* SbTe3 [R3m, #160], under 2 GPa pressure: DFT (PBEsol) (V − V0)/V0 -3.830 %
* VW3Ge2Si6 [Cm], +2% biaxial strain in the (100) plane, other dimensions held: DFT (PBEsol) density of electronic states g(E) within roughly 0.4 eV on either side of the Fermi level 0.271 states/eV per atom, energy relative to the unstrained structure 16.11 meV per atom, ⟨σ∥⟩ (tension positive) 9.200 GPa
* InGaAs2 [P3m1, #156]: r2SCAN meta-GGA frequency of the lowest Γ-point optical mode (negative values denote imaginary frequencies) 48.95 1/cm
* ReO3-type WO3, uniaxially strained by +1.5% along [111]: DFT (PBE) energy relative to the unstrained structure 1.865 meV per atom, uniaxial stress (tension positive) 2.887 GPa
* SnSi3 [R3m, #160], (0001) in-plane biaxial strain of +4.5%, no out-of-plane cell relaxation: DFT (PBEsol) mean nearest-neighbor separation 2.469 Å, shortest Si–neighbor distance in the first coordination shell 2.371 Å, distance from Si to its farthest first-shell neighbor 2.638 Å
* MoS2, nanosheet: HSE06 hybrid DFT theoretical band gap Eg 2.15 eV
* Hf2ZrC3 [C2/m]: DFT (PBE) (remark: doubtful: it includes the strain energy of another functional's geometry) relative energy vs. P2/m ordering -0.554 meV per atom
* CoSe [P63/mmc, #194], under 6 GPa pressure: rSCAN density of electronic states g(E) within roughly 0.2 eV on either side of the Fermi level 0.742 states/eV per atom, mean Fermi speed 3.624 10⁵ m/s
* Li3Au [Fm-3m, #225]: DFT (PBEsol) (remark: doubtful) lattice constant a 6.256 Å, mean nearest-neighbor separation 2.709 Å [measured: a = 6.302 Å (diffraction)]
* In4BP5 [Cm, #8], ε_biax = -2% in the (001) plane: PET-OMAD-S (machine-learned potential) energy relative to the unstrained structure 6.707 meV per atom, ⟨σ∥⟩ (tension positive) -2.518 GPa
* Ge2Si3 [R3m, #160], (0001) in-plane biaxial strain of +3%, no out-of-plane cell relaxation: PET-OMat-S (machine-learned potential) energy relative to the unstrained structure 21.95 meV per atom, ⟨σ∥⟩ (tension positive) 5.041 GPa
* WMo3 [Cmmm, #65], uniaxially strained by -4.5% along [010]: DFT (PBEsol) (remark: without LO-TO splitting) highest optical phonon frequency at Γ 268 1/cm
* Sr2HfZrO6 [I4/m, #87], ε_biax = -0.5% in the (001) plane: HSE06@PBE theoretical band gap Eg 5.68 eV
* Ga2PSb [R3m, #160], ε_biax = -2% in the (0001) plane: r2SCAN meta-GGA cell volume per atom 23.7 Å3/atom
* GeS [P63/mmc]: rVV10 cell volume per atom 21.4 Å3/atom [measured: GeS (Pnma): volume 20.48 Å³/atom (diffraction)]
* rhombohedral perovskite KNbO3, ε = +2% along [0001], all other strain components zero: DFT (PBE) energy relative to the unstrained structure 2.709 meV per atom, uniaxial stress (tension positive) 3.509 GPa
* CaHgAsI [Pmm2]: DFT (PBEsol) frequency of the lowest Γ-point optical mode (negative values denote imaginary frequencies) 23.55 1/cm
* TiMo3N2 [Imm2, #44], ε_biax = +2% in the (001) plane: DFT (PBE) density of electronic states g(E) within roughly 0.2 eV on either side of the Fermi level 0.436 states/eV per atom, energy relative to the unstrained structure 15.61 meV per atom, ⟨σ∥⟩ (tension positive) 10.05 GPa
* NbMoPt6 [P-6m2, #187], uniaxially strained by +1% along [0001]: DFT (PBEsol) density of electronic states g(E) within roughly 0.2 eV on either side of the Fermi level 0.568 states/eV per atom, energy relative to the unstrained structure 1.533 meV per atom, uniaxial stress (tension positive) 3.467 GPa
* Cs3Bi [P63/mmc]: WC (remark: doubtful) density of electronic states g(E) within roughly 0.2 eV on either side of the Fermi level 0.104 states/eV per atom
* NbPtSe2Te2 [P2/m, #10]: PBE+D3(BJ) density of electronic states g(E) within roughly 0.2 eV on either side of the Fermi level 0.618 states/eV per atom
* SnAs2S2Te2 [I-4m2, #119]: DFT (PBEsol) (remark: doubtful: it includes the strain energy of another functional's geometry) heat of formation 0.09 eV/atom
* Pt4Ni4Ge3Si5 [Pm]: DFT (PBE) (remark: doubtful: it includes the strain energy of another functional's geometry) heat of formation -0.46 eV/atom
* Sn3Si3C4Ge2 [P3m1, #156]: rev-vdW-DF2 cell volume per atom 16.8 Å3/atom
* Cs3Na2Br5 [I4/mmm, #139]: DFT (PBEsol) cell volume per atom 39.8 Å3/atom
* alpha-CsCl [Pm-3m, #221], ε_biax = +1.5% in the (001) plane: GW (G₀W₀@LDA) theoretical min. direct gap 7.690 eV [measured: unstrained CsCl (Pm-3m): band gap 8.3 eV]
* zinc blende BN, ε_biax = -1.6% in the (001) plane: DFT (PBE) theoretical density 3.552 g cm⁻³, mean nearest-neighbor separation 1.556 Å, shortest N–neighbor distance in the first coordination shell 1.556 Å, distance from N to its farthest first-shell neighbor 1.556 Å, strain along the (001) plane normal 0.683 % [measured: unstrained BN (zincblende, F-43m): density 3.45 g/cm³ (298 K)]
* NaAu2 [Fd-3m, #227], under 10 GPa pressure: DFT (PBE) (remark: doubtful) density of electronic states g(E) within roughly 0.2 eV on either side of the Fermi level 0.215 states/eV per atom
* phenacite-type Ge3N4, ε_biax = +1.2% in the (0001) plane: DFT (PBEsol) (remark: doubtful) harmonic mean of the directional hole effective masses 3.569 m_e, energy relative to the unstrained structure 4.099 meV per atom
* Sr2MnO3Cl [P4/nmm, #129], antiferromagnetic order between adjacent (100) planes: DFT-LDA magnetic moment per atom 0.00 μB per atom
* Lu2YSc3O9 [P3m1, #156]: HSE06 hybrid DFT theoretical min. direct gap 5.620 eV
* Ni6Ag2BiSb [Pmm2, #25]: r2SCAN meta-GGA theoretical density 9.668 g cm⁻³, mean nearest-neighbor separation 2.465 Å, lattice constant a 4.165 Å, b-axis lattice constant 5.026 Å, c 7.374 Å, average Ag-site bond length (8 nearest neighbors) 2.684 Å